{"formula": "In7P6Sb", "sg": "R3m", "xc": "DFT-PBEsol", "volume [Å3/atom]": 26.6}
{"formula": "ReO3-type scandium fluoride", "xc": "DFT-r2SCAN", "volume [Å3/atom]": 16.4, "measured": "volume = 16.15 Å³/atom (300 K, diffraction)"}
{"formula": "CaBiAlO4", "sg": "C2/m", "xc": "DFT-PBEsol", "volume [Å3/atom]": 15.5}
{"formula": "FeB-type TiSi", "sg": "Pnma", "case": "+1% biaxial strain in the (001) plane", "xc": "DFT-r2SCAN", "volume [Å3/atom]": 15.0}
{"formula": "Hf2Ta3N4", "sg": "P-3m1", "xc": "SevenNet-0 (machine-learned potential)", "volume [Å3/atom]": 12.2}
{"formula": "β-magnesium silver antimonide", "case": "(100) in-plane biaxial strain of +1.5%", "xc": "CHGNet 0.3.0 (machine-learned potential)", "volume [Å3/atom]": 23.0, "measured": "unstrained MgAgSb (I-4c2): volume = 22.27 Å³/atom (diffraction)"}
{"formula": "Li2ZrGeN2O2", "sg": "Pmm2", "xc": "MACE-MPA-0 (machine-learned potential)", "volume [Å3/atom]": 10.4}
{"formula": "Pd3Se2", "sg": "R32", "case": "at 10 GPa", "xc": "DFT-HSE06", "volume [Å3/atom]": 17.3}
{"formula": "Cr5MoSi2", "sg": "P-4m2", "xc": "DFT-PBEsol", "volume [Å3/atom]": 11.7}
{"formula": "NaAgGa2Te4", "sg": "I-4", "xc": "DFT-r2SCAN", "volume [Å3/atom]": 32.4}
{"formula": "Sc4Au3In", "sg": "R-3m", "case": "at 3 GPa", "xc": "DFT-PBEsol", "volume [Å3/atom]": 19.0}
{"formula": "Ge2Si3C2", "sg": "R3m", "case": "at 6 GPa", "xc": "MACE-MPA-0 (machine-learned potential)", "volume [Å3/atom]": 14.3}
{"formula": "MgTa2C", "sg": "R-3m", "xc": "DFT-HSE06", "volume [Å3/atom]": 15.6}
{"formula": "ordered In1.5Al0.5PN", "sg": "Cmm2", "xc": "PET-OMAD-S (machine-learned potential)", "volume [Å3/atom]": 18.6}
{"formula": "AgCuAl4", "sg": "P4/mcc", "xc": "OFR2", "volume [Å3/atom]": 15.8}
{"formula": "Co2Ni3Ag", "sg": "P4/mmm", "case": "(001) in-plane biaxial strain of -1.5%", "xc": "EAM (force field)", "volume [Å3/atom]": 12.1}
{"formula": "PbCd4Se5", "sg": "Imm2", "xc": "DFT-PBEsol", "volume [Å3/atom]": 30.0}
{"formula": "Cu2Al", "sg": "Cmcm", "xc": "BEEF-vdW", "volume [Å3/atom]": 13.0}
{"formula": "MgBeGe2P4", "sg": "I-4", "case": "(001) in-plane biaxial strain of -1.2%", "xc": "DFT-PBEsol", "volume [Å3/atom]": 19.3}
{"formula": "BaCaS2", "sg": "R-3m", "xc": "DFT (LDA)", "volume [Å3/atom]": 26.1}
{"formula": "VCrSe4", "sg": "P2/m", "xc": "r2SCAN+rVV10", "volume [Å3/atom]": 20.5}
{"formula": "RbNa2CuO2", "sg": "Pnnm", "xc": "LDA+U", "volume [Å3/atom]": 16.7}
{"formula": "ordered Cd0.4Zn0.6S0.4Se0.6", "sg": "Imm2", "case": "(001) in-plane biaxial strain of +1.5%", "xc": "DFT (LDA)", "volume [Å3/atom]": 22.9}
{"formula": "BeAg2TiS4", "sg": "I-42m", "xc": "DFT (LDA)", "volume [Å3/atom]": 18.9}